DFT results

beta-SrHN / HSE06 (remark: doubtful: it relaxed to a cell whose proportions differ from the given one's by over 8%) / calculated smallest valence-to-conduction band gap at the same k-point 2.687 eV
Ga5InTe4S2 (space group Cm), freestanding sheet, 1 layer / HISS / calculated smallest valence-to-conduction band gap at the same k-point 2.636 eV / hole effective mass (harmonic mean over directions) 0.316 mₑ
ZnHgBe2Te4 (11-20) surface (space group P3m1), 10.4 Å film / HSE06 / calculated smallest valence-to-conduction band gap at the same k-point 2.182 eV
Mo2Se3Te (space group P2/m), freestanding sheet, 1 layer / HSE06+D3 / calculated smallest valence-to-conduction band gap at the same k-point 1.920 eV [measured: Mo2Se3Te (alloy, P63/mmc): optical gap 1.42 eV (1 layer, photoluminescence peak)]